Calculated properties

[OFR2] SrCu2O2 [I41/amd], biaxial ε∥ = +1%, (001) plane: computed smallest direct gap = 1.944 eV [expt.: unstrained SrCu2O2 (tetragonal, I41/amd): band gap 3.3 eV (direct)]
[rVV10] TiZrSnSe6 [R3] (remark: without LO-TO splitting): top optical phonon = 242 cm⁻¹
[LDA] VInSbF6 [P3]: mean electron mass = 0.90 electron masses
[PBEsol+SOC] KErTe2 [R-3m]: density of states within about 0.2 eV of the Fermi level = 1.605 states/eV per atom, largest spin moment on one atom = 2.466 μB, largest orbital moment on one atom, in size = 3.876 μB
[r²SCAN] La4RuCu [Cmmm], using the La4RuIr cell parameters: density of states within about 0.2 eV of the Fermi level = 1.204 states/eV per atom, Drude plasma energy (mean over directions) = 2.853 eV, resistivity times mean free path, ρλ (mean over directions) = 18.61 10⁻¹⁶ Ω m²
[HSE06] RbHI2 [I4/mcm]: computed smallest direct gap = 4.714 eV, shear modulus (Hill average) = 4.36 GPa, Young's modulus (Hill average) = 11.11 GPa, elastic constant C11 = 15.88 GPa, elastic constant C12 = 8.44 GPa, elastic constant C13 = 4.41 GPa
[LAK] Ti2GeSi2 [Immm]: volume = 15.6 Å³ per atom
[SevenNet-l3i5 (machine-learned potential)] Mg2HfO4 [C2/m], biaxial ε∥ = -0.75%, (100) plane: volume = 13.0 Å³ per atom
[DD-r2SCANH+SOC] lead metavanadate [C2/m]: computed band gap = 3.58 eV [expt.: PbV2O6 (Pnma): band gap 2.6 eV]
[PBEsol+SOC] Ir2FeNi [I-4m2]: net moment = 0.73 μB per atom
[BEEF-vdW] MgCd4TeS4 [Imm2]: energy of mixing from MgCd4Te5 and MgCd4S5 in the Imm2 structure = 39.04 meV/atom
[PET-OMAD-S (machine-learned potential)] TiRu2CN2 [P-3m1]: elastic constant C44 = 90.44 GPa, Poisson's ratio (Hill average) = 0.321, longitudinal speed of sound in a polycrystal = 7.076 km/s, transverse speed of sound in a polycrystal = 3.634 km/s, elastic Debye temperature = 570.8 K